Computed values

[DFT (LDA)] rhombohedral Rb5AgAs2 in R-3m: calculated band gap = 0.21 eV
[DFT-r2SCAN] CsLa2CuSe4 in Cmcm, neutral La vacancy, 32-atom cell, from the pure elements: formation energy = 7.88 eV
[rev-vdW-DF2] InGaSeTe in R3m, neutral In vacancy (next to 1 Ga and 3 Te), 32-atom cell (remark: doubtful: the moment doesn't fit the electron count, so bands are partly filled on this k-mesh): net spin moment of the cell = 0.630 μB, largest spin moment on one atom = 0.106 μB
[r2SCAN+D3(BJ)] hexagonal ZrSe2 in P-6m2, nanosheet, 3 layers: calculated band gap = 0.25 eV [observed: ZrSe2 (P-3m1): band gap 1.1 eV (film, doped, 1 layer, 300 K, ARPES)]
[DFT-HSE06] trigonal LaYCu2O4(11-20) in P-3m1, 5.5 Å film: mean distance to the nearest neighbour = 1.912 Å, distance between the film's outermost nuclei = 3.683 Å, shortest distance between two atoms = 1.796 Å
[GAM] Y2CuTe, (010)-oriented slab, about 11 Å thick (on the ordered crystal's own axes), with S for the outermost Te: work function = 3.22 eV
[vdW-DF3-opt2] monoclinic Ti2V3Si4(010) in P21/c, 12.8 Å film: density of states within about 0.2 eV of the Fermi level = 0.672 states/eV per atom
[DFT-r2SCAN] MgAgCu2, (100) film, about 10 Å thick ({110} on the underlying tetragonal axes), with In for the outermost Ag: work function = 3.94 eV
[AM05] tetragonal Ba5CaMg4 in P4/mmm: calculated band gap = 0.00 eV
[DFT-HSE06] rhombohedral MoPd3(11-20) in R-3m, 8.2 Å film (remark: doubtful: it includes the strain energy of another functional's geometry): surface energy = 1.82 J/m2
[DFT-r2SCAN] Ca2MgAu3Al4 in C222, Ge substituting for Al (site 3 of 3), 1 in 12: density of states within about 0.4 eV of the Fermi level = 0.462 states/eV per atom
[DFT-r2SCAN] orthorhombic CoPSe(001) in Pbca, 16.6 Å film: mean distance to the nearest neighbour = 2.227 Å, distance between the film's outermost nuclei = 15.05 Å, shortest distance between two atoms = 2.120 Å